Q: What does SG4 give for GeSi₅ (C222) (-1.5% biaxial strain in the (001) plane) (remark: doubtful: the gap is so narrow that the bands may be crossed or inverted)?
A: The calculated smallest direct gap is 0.301 eV.

Q: What does DFT (r2SCAN) give for AlTaNi₂ (P4/mmm)?
A: The elastic Debye temperature is 402.1 K.
Measurements on AlTaNi2 (Fm-3m) find a Debye temperature of 299 K (calorimetric, low-temperature specific heat).

Task: estimate the DFT (LDA) result for WGe2 (P6222) (remark: doubtful: it includes the strain energy of another functional's geometry).
Answer: energy of formation 0.11 eV/atom

Q: What does hybrid DFT (HSE06) give for L12 AgPt₃ (Pm3̄m)?
A: The mean Fermi velocity is 6.677 10⁵ m/s.